Computed values

## Sc4Ag2InAl in R-3m
PET-OMat-S (machine-learned potential) results
Voigt–Reuss–Hill shear modulus: 31.65 GPa
modulus of elasticity (Hill average): 83.20 GPa
C<sub>11</sub>: 134.8 GPa
C<sub>12</sub>: 51.58 GPa
C<sub>13</sub>: 38.44 GPa
C<sub>33</sub>: 146.0 GPa

## C6H4BCl3N2Se in C2/m, at 3 GPa
r2SCAN+rVV10 results
mean atomic volume: 12.2 A^3/atom
measured: C6H4BCl3N2Se (C2/m) at ambient pressure: volume = 14.43 Å³/atom (296 K, diffraction)

## MgHgZnSe<sub>3</sub> in Imm2
GLLB-SC results
harmonic average of the effective mass of holes over crystal directions: 0.319 m₀

## zinc metagermanate ilmenite, (11-20) biaxial strain, ε = -0.75%
DFT-HSE06 results
calculated band gap: 4.42 eV

## RuTiTaO<sub>6</sub> in P4<sub>2</sub>nm, (001) biaxial strain, ε = -1.5%
PET-OMat-S (machine-learned potential) results
strain energy E<sub>s</sub>: 5.051 meV atom⁻¹
average in-plane stress (tensile positive): -4.738 GPa

## gupeiite (triiron silicide), [001] axis strained by +2.4%, remaining dimensions unchanged
LDA (VWN) results
net magnetization: 1.15 μ_B/atom
measured: unstrained Fe3Si (D0_3, Fm-3m): saturation moment per atom = 1.15 μB (polycrystal, 300 K, MPMS magnetometry)

## Mg<sub>4</sub>Pb<sub>3</sub>S<sub>6</sub>Se in R3m
DFT-HSE06 results
mean atomic volume: 27.9 A^3/atom

## Ta<sub>2</sub>TiSi<sub>3</sub>C<sub>6</sub> in P3m1, (11-20) biaxial strain, ε = +2%
DFT-r2SCAN results
strain energy E<sub>s</sub>: 12.61 meV atom⁻¹
average in-plane stress (tensile positive): 8.293 GPa

## oxammite (C<sub>2</sub>H<sub>10</sub>N<sub>2</sub>O<sub>5</sub>), (100) biaxial strain, ε = +0.8%
HSE06+D3 results
largest H–ligand distance in the first coordination shell: 1.035 Å
lattice strain Δd/d<sub>0</sub> of the (100) planes: -0.593 %

## zircon-type ScVO4 in I41/amd, +1.5% biaxial strain in the (110) plane
DFT-HSE06 results
calculated band gap: 4.17 eV
measured: unstrained ScVO4 (I41/amd): optical gap = 3.49 eV (77 K, lowest band of the luminescence excitation spectrum)

## MgLa<sub>2</sub>Zn<sub>3</sub>Al<sub>4</sub> in P-4m2
DFT-PBEsol results
incompressibility: 72 GPa

## lithium nitrate in R-3c
WC results
m<sub>e</sub>*: 3.74 m₀

## RhPd<sub>8</sub> in I4/mmm
PET-OMAD-S (machine-learned potential) results
mean atomic volume: 14.4 A^3/atom

## Ti<sub>4</sub>B<sub>2</sub>SnPb in P2/m
DFT-PBEsol results
E<sub>form</sub>: -0.47 eV per atom

## Ta<sub>2</sub>Mn<sub>3</sub>Al in P4/mmm, (110) biaxial strain, ε = -1.2%
DFT-PBEsol results
calculated band gap: 0.00 eV

## C<sub>28</sub>H<sub>16</sub>N<sub>2</sub> in C2/c, under 3 GPa
rVV10 results
lattice parameter along the a axis: 10.31 Å
lattice constant b: 23.60 Å
unit-cell parameter c: 6.707 Å
density ρ: 1.573 g/cm3
⟨d<sub>NN</sub>⟩: 1.166 Å
distance from nitrogen to the closest atom in its first coordination shell: 1.345 Å
measured: C28H16N2 (C2/c): a = 11.053, b = 23.965, c = 7.263 Å (190 K, on the paper's own axes)

## Sc<sub>2</sub>OsCu in P4/mmm
HSEsol results
electronic DOS in a window of about ±0.2 eV centered on the Fermi energy: 0.416 states/eV per atom
Fermi velocity averaged over the Fermi surface: 6.145 10⁵ m/s
Voigt–Reuss–Hill shear modulus: 59.16 GPa
modulus of elasticity (Hill average): 152.3 GPa
C<sub>11</sub>: 238.1 GPa
C<sub>12</sub>: 78.85 GPa

## MoIr3 in P63/mmc, -1.5% biaxial strain in the (0001) plane
EV93 results
remark: doubtful: the average over energy may be far from the value at the Fermi level itself, and can even change the other way
electronic DOS in a window of about ±0.2 eV centered on the Fermi energy: 0.593 states/eV per atom

## Zn<sub>2</sub>Sn<sub>2</sub>GeO<sub>8</sub> in C2/m
mBJ results
remark: doubtful
harmonic average of the effective mass of holes over crystal directions: 3.024 m₀

## V<sub>6</sub>NiBi<sub>2</sub> in P-62m, with the lattice vectors of Ti<sub>6</sub>NiBi<sub>2</sub>
DFT-r2SCAN results
remark: doubtful
transverse sound velocity v<sub>t</sub> of the polycrystalline aggregate: 1.900 km/s
θ<sub>D</sub>^el: 239.7 K

## SrY2S3 in P-3m1, started as P-3m1 (form 1)
DFT-HSE06 results
electronic DOS in a window of about ±0.4 eV centered on the Fermi energy: 0.291 states/eV per atom

## SrSnZr<sub>2</sub>O<sub>6</sub> in R3
DFT-PBEsol results
C<sub>33</sub>: 61.83 GPa
C<sub>44</sub>: 35.29 GPa
Poisson's ratio from the Hill-averaged bulk and shear moduli: 0.312
longitudinal wave velocity of the polycrystalline aggregate: 4.888 km/s
transverse sound velocity v<sub>t</sub> of the polycrystalline aggregate: 2.554 km/s
θ<sub>D</sub>^el: 342.0 K

## Ti<sub>6</sub>NbAl<sub>5</sub> in P2/m, under 12 GPa
DFT-PBEsol results
calculated band gap: 0.00 eV

## Zn<sub>2</sub>Si<sub>2</sub>P<sub>3</sub>As in C2
DFT-HSE06 results
lattice parameter along the a axis: 11.88 Å
lattice constant b: 5.448 Å
unit-cell parameter c: 5.470 Å
density ρ: 3.739 g/cm3
⟨d<sub>NN</sub>⟩: 2.297 Å
conventional unit-cell parameter β: 117.1 degrees

## Zr<sub>4</sub>Co<sub>5</sub>Ag<sub>3</sub>Sn<sub>4</sub> in P-43m
DFT-PBEsol results
remark: without LO-TO splitting
top zone-centre optical mode: 224 cm⁻¹

## PtSe₄V in C2/m
DFT-PBEsol results
net magnetization: 0.20 μ_B/atom

## rhombohedral perovskite BiAlO<sub>3</sub>, (10-10) biaxial strain, ε = +2%
DFT-r2SCAN results
calculated lowest direct bandgap: 3.376 eV

## Ni<sub>2</sub>CoCuIn<sub>8</sub> in P422
PET-OMat-S (machine-learned potential) results
incompressibility: 62 GPa

## NbMoSi in Pnma
PET-OMat-S (machine-learned potential) results
Voigt–Reuss–Hill shear modulus: 107.2 GPa
modulus of elasticity (Hill average): 274.0 GPa
Poisson's ratio from the Hill-averaged bulk and shear moduli: 0.278
longitudinal wave velocity of the polycrystalline aggregate: 6.751 km/s
transverse sound velocity v<sub>t</sub> of the polycrystalline aggregate: 3.742 km/s
θ<sub>D</sub>^el: 495.7 K

## CaLaAuSSe<sub>2</sub> in Cmcm
DFT-HSE06 results
calculated lowest direct bandgap: 1.963 eV

## Hf<sub>2</sub>Pt<sub>2</sub>Co<sub>2</sub>ZnGa in P-4m2, [110] axis strained by +2.25%, remaining dimensions unchanged
TM results
net magnetization: 0.37 μ_B/atom

## C14 Mo<sub>2</sub>Co<sub>3</sub>Si
WC results
calculated band gap: 0.00 eV